Computed values

Within r2SCAN, monoclinic TaCaBa2S6 (C2/m, No. 12) is found to have an atomic volume of 25.9 Å³ per atom.
Within HSE06, tetragonal ordered Mg0.6Hg0.4Se (I-4m2, No. 119) (under biaxial strain of -0.75% in the (001) plane) is found to have an atomic volume of 27.4 Å³ per atom.
Within r2SCAN, cubic nickel diphosphide is found to have an atomic volume of 13.4 Å³ per atom. In the lab, NiP2 (C2/c) shows a volume of 14.50 Å³/atom (diffraction).
Within MACE-MPA-0 (machine-learned potential), cubic CrRb3Te4 (I-43m, No. 217) (under biaxial strain of -0.5% in the (001) plane) is found to have an atomic volume of 43.6 Å³ per atom.